Calculations on monoclinic PdNi₃Ge₄ (#6) with LDA yield a DOS within ~0.2 eV of EF of 0.298 states/eV per atom. With GGA-PBE, we obtain for tetragonal AsMnO₃ (#107) a DOS within ~0.4 eV of EF of 0.200 states/eV per atom, a DOS spin polarization near EF of 72.25 % and a maximum site-projected spin moment of 4.318 Bohr magnetons. With GGA-PBEsol, we obtain for Cd2HgZn3Te6 (P3m1) (P3m1 order with 40% unlike pairs) a cell volume per atom of 31.1 Å^3/atom. With GGA-PBEsol, we obtain for orthorhombic CdSb (#61) a cell volume per atom of 28.4 Å^3/atom. Experimentally, it has a volume of 28.46 Å³/atom (diffraction). With GGA-PBE, we obtain for Mg2SnSe3 (Immm) a directional harmonic mean hole mass ⟨1/mh*⟩⁻¹ of 0.231 m_0. With SevenNet-0 (machine-learned potential), we obtain for CaTe3 (P4/mmm) a cell volume per atom of 32.7 Å^3/atom. With r²SCAN+D3(BJ), we obtain for a 2D sheet of Sb₂SSeI₂ (-3% biaxial strain in its plane) an ionisation energy of 6.24 eV. Calculations on Co2Pd2SiGe (P3m1) (-2.25% uniaxial strain along [0001]) with GGA-PBEsol yield a DOS within ~0.2 eV of EF of 0.676 states/eV per atom, an elastic strain energy of 2.140 meV per atom and a tension-positive uniaxial stress of -2.318 GPa. Calculations on orthorhombic RuAsP (#31) with PET-MAD-S 1.6+D3(BJ) (machine-learned potential) yield a wavenumber of the lowest-lying optical phonon at the Brillouin zone centre (negative if imaginary) of 128.2 cm⁻¹. With GGA-PBE, we obtain for D019 MoRh₃ (remark: doubtful) a DOS within ~0.2 eV of EF of 0.848 states/eV per atom. With GGA-PBE, we obtain for CuPt-ordered GaP₀.₅As₀.₅ (#160) (+1.5% uniaxial strain along [11-20], other dimensions held) (remark: without LO-TO splitting) a highest phonon wavenumber at q = 0 (without LO–TO splitting) of 334 cm⁻¹. With GGA-PBE, we obtain for cubic LaFeS₃ (#221) a formation energy of -1.08 eV atom⁻¹. With SevenNet-0+D3(BJ) (machine-learned potential), we obtain for rhombohedral HgZn₂O₃ (#146) a cell volume per atom of 13.9 Å^3/atom. Calculations on tetragonal Ba₂TiSnO₆ (#123) (+0.75% uniaxial strain along [100]) with GGA-PBEsol (remark: doubtful) yield a directional harmonic mean hole mass ⟨1/mh*⟩⁻¹ of 1.091 m_0. Calculations on cubic Co (#225) with LDA yield a DOS within ~0.2 eV of EF of 1.099 states/eV per atom, a mean carrier speed at the Fermi energy of 3.921 10⁵ m/s, a DOS spin polarization near EF of -73.50 %, a maximum site-projected spin moment of 1.633 Bohr magnetons and a structural energy difference ΔE relative to the hcp phase of 24.62 meV per atom. As measured, Co (cubic close-packed (fcc), nanocrystalline, Fm-3m) has an ordered moment of 1.8 μB (film, 21.6 nm, for Co, 300 K, SQUID magnetometry). With MACE-MPA-0 (machine-learned potential), we obtain for tetragonal ordered Hf₀.₄Zr₀.₆Se₂ (#139) a wavenumber of the lowest-lying optical phonon at the Brillouin zone centre (negative if imaginary) of -25.57 cm⁻¹. With GGA-PBEsol, we obtain for monoclinic In₃Ga₂AlSb₆ (#8) a formation energy of -0.08 eV atom⁻¹. Calculations on cubic BaZrO₃ with rigid-ion Morse (force field) yield a bulk modulus B of 180 GPa. Calculations on NaZnAs (P4/nmm) with r²SCAN yield a cell volume per atom of 20.2 Å^3/atom. With GGA-PBEsol, we obtain for cubic CoAl₃ (#221) (+1.2% uniaxial strain along [111]) a computed electronic band gap of 0.00 eV. With TPSS, we obtain for trigonal TaMoN (#156) a DOS within ~0.2 eV of EF of 0.634 states/eV per atom and a mean carrier speed at the Fermi energy of 5.515 10⁵ m/s. Calculations on a 2D sheet of InGaSSe (-0.5% biaxial strain in its plane) with GGA-PBE yield a computed electronic band gap of 1.34 eV. With GGA-PBE, we obtain for rhombohedral CdMnAsCl (#160) (-2% biaxial strain in the (10-10) plane) (remark: not the ground state) a mean carrier speed at the Fermi energy of 2.754 10⁵ m/s, a maximum site-projected spin moment of 4.149 Bohr magnetons, an elastic strain energy of 2.618 meV per atom and a mean biaxial stress (tension positive) of -0.680 GPa. Calculations on CuAu-I Al₀.₅In₀.₅As (-1.2% biaxial strain in the (001) plane) with GGA-PBEsol yield a cell volume per atom of 25.1 Å^3/atom.